Simulation summary

* Ga₄BP₄Sb (R3m), under an applied pressure of 12 GPa: HSE12s V/N 18.0 A^3/atom
* CoAuCu (P3m1), +3% biaxial strain in the (11-20) plane: WC V/N 14.0 A^3/atom
* AlBP₂ (P3m1), under an applied pressure of 10 GPa: DFT (r2SCAN) V/N 14.7 A^3/atom
* TaNaN₂ (R3̄m), under an applied pressure of 2.5 GPa: DFT (r2SCAN) V/N 11.7 A^3/atom
* CdZnMg₃ (Imm2), under an applied pressure of 2 GPa: HSEsol V/N 19.9 A^3/atom
* Y6Al2C (Fm-3m): LAK V/N 26.0 A^3/atom
* AuMgNaF₆ (P312): SevenNet-l3i5 (machine-learned potential) V/N 14.1 A^3/atom
* AgMoHf₂ (P4/mmm): DFT (PBEsol) V/N 18.4 A^3/atom
* CoGa2Se4 (I-42m), +0.75% biaxial strain in the (001) plane: PET-OMat-S+D3(BJ) (machine-learned potential) V/N 23.5 A^3/atom
* Rh3AsP (I212121), +1.6% biaxial strain in the (100) plane: PET-OMat-S (machine-learned potential) V/N 15.1 A^3/atom
* SnSi3Ge4 (P3m1): DFT (LDA) V/N 22.9 A^3/atom
* Al₅CuNbTi (P4/mmm): r2SCAN+rVV10 V/N 15.4 A^3/atom
* AlMn₂B₂ MAB phase: DFT (r2SCAN) V/N 8.9 A^3/atom; vs observed: volume = 9.35 Å³/atom (diffraction)
* AgTiF₆ (P1̄), (001) plane strained biaxially by +1.5%: DFT (PBEsol) V/N 14.9 A^3/atom; vs observed: unstrained AgTiF6 (P-1): volume = 14.10 Å³/atom (diffraction)
* Ag₂Pt₃ (P3̄m1): MS0 V/N 15.4 A^3/atom
* CrSi₂ (Fddd), (001) plane strained biaxially by +2%: DFT (r2SCAN) V/N 11.8 A^3/atom; vs observed: unstrained CrSi2 (P6422): volume = 12.02 Å³/atom (diffraction)
* GaNi₂Mo (P4/mmm): BEEF-vdW V/N 12.9 A^3/atom
* Ga₃InPSb₃ (P3m1), uniaxial [11̄00] strain of -2%: DFT (r2SCAN) V/N 27.9 A^3/atom
* Al₂In₂PAs₃ (P4̄m2): DFT (r2SCAN) V/N 24.9 A^3/atom
* AlZrSr₂O₆ (Fm3̄m): DFT (PBEsol) V/N 12.4 A^3/atom
* CdBe3S3Se (Pmm2): r2SCAN+D3(BJ) V/N 17.2 A^3/atom
* VRuPtPd (Pmmm): DFT (PBEsol) V/N 13.8 A^3/atom
* AlAu₅ (P6̄2m): r2SCAN+SOC V/N 16.9 A^3/atom
* Hg₃CdSe₃Te (R3m): DFT (PBEsol) V/N 30.0 A^3/atom